First-principles data

lonsdaleite (C) (space group P63/mmc), (10-10) surface, 13.1 Å film, hydrogen-capped by PBE0@PBE -> calculated VBM–CBM gap 3.33 eV [experiment: bulk C (phase not stated): band gap 5.4 eV]
SnSiO4 (space group C2) by PBE+D3(BJ) -> calculated VBM–CBM gap 2.46 eV
Ni, (0001) film, about 10 Å thick by LDA -> calculated VBM–CBM gap 0.00 eV
AgInSn(11-20) surface (space group P3m1), slab thickness = 6.9 Å by r2SCAN+D3(BJ) -> calculated VBM–CBM gap 0.00 eV
Sb2SSeTe (space group Pm), freestanding sheet, 1-layer by r2SCAN+D3(BJ) -> calculated VBM–CBM gap 0.96 eV
B31 nickel monosilicide(100) surface, slab thickness = 12.8 Å by PBEsol -> calculated VBM–CBM gap 0.00 eV [experiment: bulk NiSi (Pnma): band gap 0 eV (a metal, no gap)]
anhydrous calcium sulfate(110) surface (space group F-43m), slab thickness = 9.0 Å by PBE0@PBE -> calculated VBM–CBM gap 6.55 eV
InGaSSe (space group R3m) by PBE+D3(BJ) -> calculated VBM–CBM gap 0.79 eV
CsRbFCl (space group P4mm) by HSE03 -> calculated VBM–CBM gap 5.97 eV
CrB-type CaSi (space group Cmcm), (001) surface, 9.7 Å film by PBEsol -> calculated VBM–CBM gap 0.00 eV
Na3Cl2Br (space group P-6m2) by PBEsol+D3 -> calculated VBM–CBM gap 3.97 eV
TiRe, (010) film, about 9 Å thick ({110} on the underlying cubic axes), with Al for the outermost Ti by LDA -> calculated VBM–CBM gap 0.00 eV
zinc-blende InP (space group F-43m), (110) surface, 8.3 Å film by HSEsol -> calculated VBM–CBM gap 1.91 eV [experiment: bulk InP (F-43m): band gap 1.35 eV (300 K)]
t-hafnium(IV) oxide(100) surface, slab thickness = 5.3 Å by PBE0@PBE -> calculated VBM–CBM gap 4.86 eV [experiment: bulk HfO2 (phase not stated): band gap 5.8 eV (approximate value)]
Li2NbBiO6(11-20) surface (space group R-3), slab thickness = 5.3 Å by PBE0@PBE -> calculated VBM–CBM gap 3.20 eV
Ni2Al5(110) surface (space group C2/m), slab thickness = 10.6 Å by r2SCAN+rVV10 -> calculated VBM–CBM gap 0.00 eV
CuPt-ordered Ga2PAs(11-20) surface (space group R3m), slab thickness = 8.0 Å by PBE -> calculated VBM–CBM gap 1.20 eV [experiment: bulk Ga2PAs (alloy, F-43m): band gap 2.0 eV (300 K)]
In3GaTeSe3 (space group P3m1) by PBE+D3(BJ) -> calculated VBM–CBM gap 0.40 eV
Pb5SSe4(100) surface (space group Immm), slab thickness = 6.5 Å by PBE -> calculated VBM–CBM gap 0.00 eV
In2PAs (space group Cm) by B3LYP -> calculated VBM–CBM gap 1.05 eV
Ni5CuAl6 (space group Cmmm), (010) surface, 12.2 Å film by r2SCAN+rVV10 -> calculated VBM–CBM gap 0.00 eV
1T-niobium(IV) selenide, freestanding sheet, 1-layer by r²SCAN -> calculated VBM–CBM gap 0.00 eV [experiment: bulk NbSe2 (P63/mmc): band gap 0 eV (a metal, no gap)]
Fe3CoNi2(010) surface (space group C2/m), slab thickness = 5.4 Å by PBE -> calculated VBM–CBM gap 0.00 eV
alpha-potassium tetrahydridoborate (space group F-43m) by HSE06+D3(BJ) -> calculated VBM–CBM gap 7.48 eV
InAlO3 (space group Cm) by r²SCAN -> calculated VBM–CBM gap 2.66 eV
Sc2TiSiO7 (space group Cm) by HSE06 -> calculated VBM–CBM gap 5.88 eV
BaSrAlGa7 (space group Cm) by r²SCAN -> calculated VBM–CBM gap 0.00 eV
ZnCdF4 (space group Cmmm) by HSE06@PBE -> calculated VBM–CBM gap 5.29 eV
FeTi2S4(001) surface (space group C2/m), slab thickness = 15.2 Å by AM05 (remark: doubtful) -> calculated VBM–CBM gap 0.00 eV
Zn2Ti3O8(0001) surface (space group R-3m), slab thickness = 14.1 Å by GLLB-SC -> calculated VBM–CBM gap 4.36 eV
PtPdSi (space group I-4m2) by r²SCAN -> calculated VBM–CBM gap 0.00 eV
half-Heusler TiPtSn (space group F-43m) by PBE -> calculated VBM–CBM gap 0.82 eV